First-principles data

Q: What does GW (G0W0 from PBE) give for lithium iodide (Fm3̄m) (+1.5% biaxial strain in the (001) plane, other dimensions held)?
A: The computed band gap is 5.89 eV.
Measurements on unstrained LiI (NaCl structure, Fm-3m) find a band gap of 6.1 eV.

Task: estimate the HSE06@PBE result for MgBe₂N₂ (P3̄m1) (at 4.5 GPa).
Answer: computed band gap 5.51 eV

Task: estimate the WC result for TiSi₂C₃ (P3m1) (-1.5% biaxial strain in the (0001) plane).
Answer: computed band gap 1.16 eV

Task: estimate the HSE06@PBE result for α-B (R-3m).
Answer: computed band gap 1.89 eV
As measured, B (phase not stated) has a band gap of 1.5 eV (approximate).

Task: estimate the HSEsol result for tetragonal zirconium(IV) oxide (at 5 GPa).
Answer: computed band gap 5.67 eV
Experimentally, ZrO2 (tetragonal, P42/nmc) at ambient pressure has a band gap of 5.8 eV.

Task: estimate the HSE06 hybrid DFT result for antifluorite dirubidium selenide (at 0.5 GPa).
Answer: computed band gap 2.83 eV

Task: estimate the PBE+D3 result for wurtzite zinc monoxide (P6₃mc).
Answer: computed band gap 0.73 eV
In the lab, it shows a band gap of 3.4 eV.

Q: What does r2SCAN meta-GGA give for TiVB₂ (P4/mmm)?
A: The computed band gap is 0.00 eV.

Task: estimate the HSE06 hybrid DFT result for Pb2CdSTe2 (P-3m1).
Answer: computed band gap 0.72 eV

Q: What does HSE06@PBE give for alpha-MgH2 (P42/mnm)?
A: The computed band gap is 4.79 eV.

Task: estimate the GW (G0W0 from PBE) result for rock-salt CsH (Fm-3m).
Answer: computed band gap 4.20 eV
Experiment gives it a band gap of 4.4 eV (at zero pressure).

Q: What does PBE+D3(BJ) give for calcite-type zinc(II) carbonate?
A: The computed band gap is 3.79 eV.

Task: estimate the HSE06@PBE result for GaBNP (P3m1).
Answer: computed band gap 1.36 eV

Task: estimate the GW (G0W0 from PBE) result for 3C-SiC (F-43m) (+4.5% uniaxial strain along [111], other dimensions held).
Answer: computed band gap 2.05 eV
Experimentally, unstrained SiC (cubic 3C zincblende, F-43m) has a band gap of 2.4 eV.

Q: What does GGA-PBEsol give for WVC₂ (P3̄m1)?
A: The computed band gap is 0.00 eV.

Task: estimate the HSE06@PBE result for perovskite potassium trifluoromagnesate.
Answer: computed band gap 9.51 eV